ordered Cd0.25Hg0.75Se0.25S0.5Te0.25 in #8 by PET-MAD-S 1.6 (machine-learned potential) => G_Hill 12.43 GPa, Young's modulus (Voigt–Reuss–Hill average) 34.32 GPa, highest zone-center phonon frequency of the computed cell 247.4 cm⁻¹, enthalpy of mixing ΔH_mix from the R3m end members CdHg3Se3Te and CdHg3S3Te 2.073 meV atom⁻¹, Poisson's ratio (Hill) 0.381, polycrystalline longitudinal sound velocity 3.029 km/s
Be4SeO7 in #216 by PET-OMat-S+D3(BJ) (machine-learned potential) => G_Hill 126.1 GPa, Young's modulus (Voigt–Reuss–Hill average) 309.9 GPa, stiffness matrix element C11 299.7 GPa, stiffness matrix element C12 136.0 GPa, stiffness matrix element C44 168.4 GPa, Poisson's ratio (Hill) 0.229
NbV3C4 in Pmmm by MACE-MPA-0 (machine-learned potential) => G_Hill 182.7 GPa, Young's modulus (Voigt–Reuss–Hill average) 460.8 GPa, Poisson's ratio (Hill) 0.261, polycrystalline longitudinal sound velocity 9.449 km/s, S-wave velocity of the polycrystalline material 5.373 km/s, Debye temperature ΘD from the average sound velocity 835.7 K
ZrNb2Al in #123 by PET-OMAD-S (machine-learned potential) => G_Hill 50.47 GPa, Young's modulus (Voigt–Reuss–Hill average) 132.5 GPa, stiffness matrix element C11 165.8 GPa, stiffness matrix element C12 121.9 GPa, stiffness matrix element C13 65.49 GPa, stiffness matrix element C33 221.4 GPa
BaAuSi2P3 in P21/m by MACE-MPA-0 (machine-learned potential) => G_Hill 14.11 GPa, Young's modulus (Voigt–Reuss–Hill average) 37.49 GPa, Poisson's ratio (Hill) 0.328, polycrystalline longitudinal sound velocity 3.397 km/s, S-wave velocity of the polycrystalline material 1.718 km/s, Debye temperature ΘD from the average sound velocity 198.8 K
BaPtSn2 in #166 by MACE-MPA-0 (machine-learned potential) => G_Hill 21.08 GPa, Young's modulus (Voigt–Reuss–Hill average) 55.45 GPa, stiffness matrix element C11 108.7 GPa, stiffness matrix element C12 43.26 GPa, stiffness matrix element C13 31.43 GPa, stiffness matrix element C33 53.82 GPa
CsRbKP in F-43m by PET-MAD-S 1.6+D3(BJ) (machine-learned potential) => G_Hill 2.39 GPa, Young's modulus (Voigt–Reuss–Hill average) 6.88 GPa, stiffness matrix element C11 21.32 GPa, stiffness matrix element C12 17.95 GPa, stiffness matrix element C44 3.02 GPa, Poisson's ratio (Hill) 0.440
YHAt2 in #194 by PET-MAD-S 1.6+D3(BJ) (machine-learned potential) => G_Hill 18.05 GPa, Young's modulus (Voigt–Reuss–Hill average) 44.84 GPa, stiffness matrix element C11 81.97 GPa, stiffness matrix element C12 22.10 GPa, stiffness matrix element C13 7.91 GPa, stiffness matrix element C33 40.75 GPa
MoTa2W3 in Amm2 by EAM (force field) => G_Hill 115.0 GPa, Young's modulus (Voigt–Reuss–Hill average) 299.9 GPa, Poisson's ratio (Hill) 0.303, polycrystalline longitudinal sound velocity 4.897 km/s, S-wave velocity of the polycrystalline material 2.602 km/s, Debye temperature ΘD from the average sound velocity 340.4 K
CuSbSe in #31 by PET-OMat-S (machine-learned potential) => G_Hill 20.63 GPa, Young's modulus (Voigt–Reuss–Hill average) 55.98 GPa, Poisson's ratio (Hill) 0.357, polycrystalline longitudinal sound velocity 3.703 km/s, S-wave velocity of the polycrystalline material 1.746 km/s, Debye temperature ΘD from the average sound velocity 210.0 K
RbNiBiF6 in #143 by PBEsol => G_Hill 11.11 GPa, Young's modulus (Voigt–Reuss–Hill average) 27.84 GPa, stiffness matrix element C11 49.99 GPa, stiffness matrix element C12 27.25 GPa, stiffness matrix element C13 8.86 GPa, stiffness matrix element C33 16.03 GPa
As3PO4F4 in #1 by HSE06+D3(BJ) => G_Hill 5.37 GPa, Young's modulus (Voigt–Reuss–Hill average) 14.18 GPa, highest zone-center phonon frequency of the computed cell 912.7 cm⁻¹, enthalpy of mixing ΔH_mix from the Cc end members AsOF and POF -2.333 meV atom⁻¹, Poisson's ratio (Hill) 0.319
PbAg2Se2 in #164 by PET-OMAD-S (machine-learned potential) => G_Hill 16.85 GPa, Young's modulus (Voigt–Reuss–Hill average) 46.12 GPa, stiffness matrix element C11 80.02 GPa, stiffness matrix element C12 47.68 GPa, stiffness matrix element C13 47.02 GPa, stiffness matrix element C33 82.05 GPa
BaRuTe in #187 by PET-OMat-S (machine-learned potential) => G_Hill 10.89 GPa, Young's modulus (Voigt–Reuss–Hill average) 30.64 GPa, stiffness matrix element C11 86.91 GPa, stiffness matrix element C12 79.34 GPa, stiffness matrix element C13 30.80 GPa, stiffness matrix element C33 64.00 GPa
BeTe in #216 by PET-OMAD-S (machine-learned potential) => G_Hill 38.49 GPa, Young's modulus (Voigt–Reuss–Hill average) 94.63 GPa, stiffness matrix element C11 94.38 GPa, stiffness matrix element C12 40.22 GPa, stiffness matrix element C44 48.72 GPa, Poisson's ratio (Hill) 0.229 [experiment: BeTe (F-43m): C11 89 GPa (film, Raman frequencies of folded acoustic phonons)]
HfPbO4 in #47 by PBEsol => G_Hill 73.07 GPa, Young's modulus (Voigt–Reuss–Hill average) 193.1 GPa, Poisson's ratio (Hill) 0.321, polycrystalline longitudinal sound velocity 5.422 km/s, S-wave velocity of the polycrystalline material 2.784 km/s